DFT results

[GGA-PBEsol] Sn2AuInAg2 (P-4m2) (remark: without LO-TO splitting): top optical phonon = 170 cm⁻¹
[GGA-PBEsol] SnMgPb2Se4 (P2/m), under uniaxial strain of +0.75% in the [010] direction (remark: without LO-TO splitting): top optical phonon = 182 cm⁻¹
[r2SCAN+D3(BJ)] 3R-WS2, +1.5% (0001) biaxial strain (remark: without LO-TO splitting): top optical phonon = 430 cm⁻¹ [experiment: unstrained WS2 (P63/mmc): highest zone-centre phonon = 438.3 cm⁻¹ (powder, 300 K, infrared reflectance)]
[HSEsol] B2 PdAl (Pm-3m), +1.12% shear strain between [110] and [001] (remark: without LO-TO splitting): top optical phonon = 246 cm⁻¹
[rVV10] beta-V2O5, under uniaxial strain of -1.2% in the [100] direction (remark: without LO-TO splitting): top optical phonon = 1046 cm⁻¹ [experiment: unstrained V2O5 (P21/m): highest zone-centre phonon = 1017 cm⁻¹ (powder, Raman spectroscopy)]
[SevenNet-l3i5 (machine-learned potential)] ScLiSTe (Cc) (remark: without LO-TO splitting): top optical phonon = 320 cm⁻¹
[r²SCAN] NaCl-type SrO, +2.4% (110) biaxial strain (remark: without LO-TO splitting): top optical phonon = 211 cm⁻¹ [experiment: unstrained SrO (Fm-3m): highest zone-centre phonon = 227 cm⁻¹ (infrared dielectric response)]
[PET-OMAD-S (machine-learned potential)] Sc6AlGaSi4 (C2/m) (remark: without LO-TO splitting): top optical phonon = 385 cm⁻¹
[HSE] TaMo3 (Immm), +1.5% shear strain between [010] and [001] (remark: without LO-TO splitting): top optical phonon = 269 cm⁻¹
[GGA-PBEsol] SnSr2O4 (P2_1/m), under an applied pressure of 4 GPa (remark: without LO-TO splitting): top optical phonon = 714 cm⁻¹
[HSE] RhRuBa2Ge2 (P-4m2), under uniaxial strain of -1% in the [100] direction (remark: without LO-TO splitting): top optical phonon = 276 cm⁻¹
[PET-MAD-S 1.6+D3(BJ) (machine-learned potential)] CH5NO2 (Pc), at 3 GPa (remark: without LO-TO splitting): top optical phonon = 3298 cm⁻¹
[GGA-PBEsol] Lu2O2Te (P-3m1), +1% biaxial strain in the (10-10) plane, other dimensions held (remark: without LO-TO splitting): top optical phonon = 457 cm⁻¹
[r²SCAN] Al3NPAs (Imm2), under uniaxial strain of -1% in the [010] direction (remark: without LO-TO splitting): top optical phonon = 540 cm⁻¹
[BEEF-vdW] SnCuRhTi (F-43m) (remark: without LO-TO splitting): top optical phonon = 197 cm⁻¹
[r²SCAN] SnCdAg2Br6 (R3) (remark: without LO-TO splitting): top optical phonon = 153 cm⁻¹